Compound  Space group  Functional  Remark  Bulk modulus [GPa]  measured
Ge5 Si3 Sn2  #44  AM05  -  65  -
Ga2Al4P2SbAs3  P1  MACE-MPA-0+D3(BJ) (machine-learned potential)  -  83  -
C2 Nb1 Ta1  #123  DFT-PBE  -  313  -
Ga1 In3 N6 Sc2  #12  PET-OMAD-S+D3(BJ) (machine-learned potential)  -  205  -
Al1 Ga1 O6 V2  #146  SevenNet-0 (machine-learned potential)  -  191  -
Cs2HF  R-3m  SevenNet-0+D3(BJ) (machine-learned potential)  -  12  -
Ga4Al4P3N5  I-42m  PET-OMat-S (machine-learned potential)  -  124  -
Al2 As1 Ga2 P3  #38  DFT-PBEsol  -  82  -
D03 TaW3  -  DFT-PBE  -  278  -
cubic SrTiO3  #221  PBE+U  -  166  bulk modulus = 174.1 GPa (adiabatic)
Cr1 Fe2 Ni1 Ti4  #160  DFT-PBE  -  177  -
C1 N3 Zr4  #221  DFT-PBEsol  -  263  -
B2 AlCo  -  DFT-PBEsol  -  195  bulk modulus = 162 GPa
As1 Eu3 P5 Zn6  #157  MACE-MPA-0 (machine-learned potential)  -  65  -
GeHfN2O  Cm  SevenNet-l3i5 (machine-learned potential)  -  88  -
Nb3 W5  #229  DFT-PBEsol  -  268  -
Cd1 S4 Zn3  #215  PBEsol+D3(BJ)  -  80  -
Cd4 Hg1 Se8 Zn3  #8  PET-MAD-S 1.6 (machine-learned potential)  -  52  -
HfTa2C3  P-3m1  DFT-PBEsol  -  318  -
NaLiN2O6  R-3  MACE-MPA-0+D3(BJ) (machine-learned potential)  -  39  -
O4 Si1 Sn1  #3  MACE-MPA-0 (machine-learned potential)  -  25  -
Bi2 Sb2 Se3 Te3  #6  PET-MAD-S 1.6+D3(BJ) (machine-learned potential)  -  31  -
Al4 Ni3  #166  EAM (force field)  doubtful: it relaxed to a cell whose proportions differ from the given one's by over 8%  75  -
Li2 Na2 Nb3 O12 Ta1  #146  MACE-MPA-0 (machine-learned potential)  -  93  -
Hf3 N6 Ta1 W2  #174  SevenNet-0 (machine-learned potential)  -  232  -
Ta3NbP4  C2  MACE-MPA-0 (machine-learned potential)  -  212  -
Nb1 O10 P2 Ta1  #99  MACE-MPA-0 (machine-learned potential)  -  101  -
HgZn2S2Se  P3m1  DFT-PBE  -  56  -
Zn3CdSe4O12  P-1  SevenNet-0 (machine-learned potential)  -  70  -
InGaNAs  P3m1  PET-MAD-S 1.6 (machine-learned potential)  -  90  -
olivine LiFeAsO4  Pnma  CHGNet 0.3.0 (machine-learned potential)  not the ground state  59  -
Mg1 S1 Se1 Zn1  #156  DFT-PBE  -  54  -